Calculated properties

Ta4Nb2N3 (No. 8), (001) in-plane biaxial strain of -1% by PBEsol => volume 13 Å³ per atom
D022 niobium trialuminide by PBEsol => volume 16 Å³ per atom
ordered Si0.25Ge1.75Mo (No. 6), (001) in-plane biaxial strain of +1% by PBE => volume 16 Å³ per atom
Hf3P2S3 (P-62m) by PET-OMat-S (machine-learned potential) => volume 20 Å³ per atom
WMo5 (No. 10), -1.5% [100] uniaxial strain by PET-OMat-S (machine-learned potential) => volume 16 Å³ per atom
GaBPSb (No. 25) by PBE => volume 19 Å³ per atom
ordered GaTe0.5Se0.5 (No. 187), -1% [11-20] uniaxial strain by PET-OMAD-S+D3(BJ) (machine-learned potential) => volume 25 Å³ per atom
WC-type molybdenum monophosphide, (0001) in-plane biaxial strain of +1.2% by PET-MAD-S 1.6 (machine-learned potential) => volume 15 Å³ per atom [observed: unstrained MoP (P-6m2): volume = 14.35 Å³/atom (diffraction)]
Cd3SeTe2 (No. 156) by Stillinger-Weber (force field) => volume 32 Å³ per atom
InCuO (No. 67) by PBE (remark: doubtful: it relaxed to a cell whose proportions differ from the given one's by over 8%) => volume 19 Å³ per atom
K2Pb2CS (No. 156) by LDA => volume 25 Å³ per atom
TiTaRu2 (No. 123), (001) in-plane biaxial strain of +1% by PET-MAD-S 1.6 (machine-learned potential) => volume 15 Å³ per atom